Ga$_{2}$AlPAs$_{2}$ (space group P3m1), biaxially strained by +1.5% in the (11-20) plane by SCAN → cell volume per atom 22 A^3/atom
Mn$_{6}$SiSnC$_{2}$ (space group P4/mmm) by rSCAN → electronic density of states near the Fermi level (within about 0.2 eV) 1.028 states/eV per atom, spin polarisation in the vicinity of the Fermi level -27.97 %, maximum atom-resolved spin moment 2.511 μ_B
hafnium diselenide (space group P4$_{2}$/nmc) by GW (G₀W₀@PBE) → calculated energy band gap 0.5 eV [experimental value: HfSe2 (P-3m1): band gap 1.1 eV]
ZnCdSn$_{2}$O$_{6}$ (space group R3), uniaxial [0001] strain of +3.6%, laterally clamped by HSE06@PBE → calculated direct gap E$_{g}$,dir 2.606 eV